DFT results

Formula	Space group	Case	measured	Method	Result
PtNi3Al4	No. 123	-4.5% uniaxial deformation along [110]	-	GGA-PBEsol	lattice constant a 2.808 Å; length of lattice vector c 12.41 Å; crystallographic density Dx 8.133 g/cm^3; average distance from each atom to its closest neighbor 2.473 Å; distance from aluminum to the closest atom in its first coordination shell 2.447 Å; maximum first-shell bond length around aluminum 2.955 Å
Ru3MnO8	No. 12	-	-	GGA-PBE	lattice constant a 9.024 Å; unit cell dimension b 6.097 Å; length of lattice vector c 4.514 Å; crystallographic density Dx 6.500 g/cm^3; average distance from each atom to its closest neighbor 1.931 Å; conventional unit cell angle β 90.12 °
Hf3ZrS6Se2	No. 6	+4.5% equibiaxial strain in (001)	-	PBE+D3(BJ)	lattice constant a 6.582 Å; unit cell dimension b 3.805 Å; length of lattice vector c 11.45 Å; crystallographic density Dx 5.658 g/cm^3; average distance from each atom to its closest neighbor 2.595 Å; distance from zirconium to the closest atom in its first coordination shell 2.576 Å
β-lithium gallate	-	-	a = 5.395, b = 6.367, c = 5.005 Å (diffraction, on the paper's own axes), density 4.19 g/cm³ (orthorhombic, class 2mm)	GGA-PBEsol	lattice constant a 5.398 Å; unit cell dimension b 6.365 Å; length of lattice vector c 5.014 Å; crystallographic density Dx 4.189 g/cm^3; average distance from each atom to its closest neighbor 1.879 Å